Simulation summary

## C6H2Cl2O4 (space group P21/c), at 3 GPa
rVV10 results
cell volume per atom: 10.8 Å³/atom
measured: C6H2Cl2O4 (P21/c) at ambient pressure: volume 12.31 Å³/atom (100 K, diffraction)

## monoclinic ordered NaLiMg0.5Zn0.5Te2 (space group Cm, No. 8), under uniaxial strain of +3.6% in the [010] direction
BLYP results
average electron effective mass: 0.17 m₀

## GaAl7P2As6 (space group Pm)
HSE06 results
calculated Eg (direct): 2.113 eV

## hexagonal Nb2RuCu3 (space group P6_3/mmc, No. 194), lattice parameters set to Nb2RuAl3 values
PET-OMat-S (machine-learned potential) results
elastic stiffness coefficient c44: 56.38 GPa
Voigt-Reuss-Hill Poisson ratio ν_VRH: 0.421

## orthorhombic RbScGaF7 (space group Amm2, No. 38)
DD-r2SCANH results
calculated energy band gap: 10.28 eV

## AlPO4 (space group P6422), -1% biaxial strain in the (0001) plane
HSE06@PBE results
calculated Eg (direct): 7.489 eV

## orthorhombic ordered Ge0.5Sn0.25Si0.25O2 (space group Imm2, No. 44)
PBEsol results
E_f: -1.94 eV atom⁻¹

## InSbF6 (space group C2/m)
r2SCAN results
remark: doubtful
direction-averaged hole mass mh (harmonic mean): 1.291 m₀

## monoclinic Cd4Sn3S2Te5 (space group Cm, No. 8)
PBEsol results
cell volume per atom: 29.9 Å³/atom

## YFe2GeP (space group I4mm), -1.2% uniaxial strain along [110]
MACE-MPA-0 (machine-learned potential) results
ΔE vs. the undeformed cell: 1.146 meV atom⁻¹
tension-positive uniaxial stress: -2.080 GPa

## monoclinic La2V2C3 (space group C2/m, No. 12)
SevenNet-l3i5 (machine-learned potential) results
E_f: -0.43 eV atom⁻¹

## monoclinic In3PAsSb (space group Pm, No. 6)
SOGGA results
remark: doubtful
589 nm extinction coefficient: 1.552

## tetragonal OsIn3 (space group P4_2/mnm, No. 136)
HSE06 results
calculated energy band gap: 0.79 eV

## tetragonal Sc4RuAg3 (space group P4/mmm, No. 123)
revTPSS results
E_f: -0.35 eV atom⁻¹

## tetragonal Ba3Ga2O6 (space group I4/mmm, No. 139), at a pressure of 5 GPa
r2SCAN results
volume change: -4.056 %

## Sr2AuAsO6 (space group C2/m), -0.75% biaxial strain in the (010) plane
MACE-MPA-0 (machine-learned potential) results
ΔE vs. the undeformed cell: 0.847 meV atom⁻¹
average in-plane normal stress (+ tensile, − compressive): -1.316 GPa